Computed values

cubic nickel(II) chloride (Fm$\bar{3}$m), under 3 GPa | rev-vdW-DF2 | calculated band gap 0.00 eV; vs experiment: NiCl2 (phase not stated) at ambient pressure: band gap 4.7 eV (charge-transfer gap)
8H-ZnS (P63mc), +1.2% biaxial strain in the (0001) plane | r²SCAN | calculated band gap 2.61 eV; vs experiment: unstrained ZnS (8H, P63mc): band gap 3.83 eV
monoclinic Ti$_{4}$Si$_{3}$Ge (P2/m), -0.8% [001] uniaxial strain | PBEsol | calculated band gap 0.00 eV
monoclinic W$_{2}$Se$_{3}$S (Cm) | GFN1-xTB (tight binding) | calculated band gap 1.41 eV
trigonal Nb$_{2}$TaHfN$_{4}$ (P3m1), P3m1-type order, 20% pairs of dissimilar atoms | PBEsol | calculated band gap 0.00 eV
chromium(III) oxychloride, two-dimensional structure, both in-plane lattice constants changed by +2.4% | r²SCAN | calculated band gap 1.73 eV
Mn2SeTe (Cm), +2% biaxial strain in the (010) plane, other dimensions held | PBEsol | calculated band gap 0.85 eV; vs experiment: Mn2SeTe (alloy, P63mc): band gap 2.7 eV (film, UV-visible optical transmission)
MgZnCu (Imma), +3.6% uniaxial strain along [100], other dimensions held | PBE+D3(BJ) | calculated band gap 0.00 eV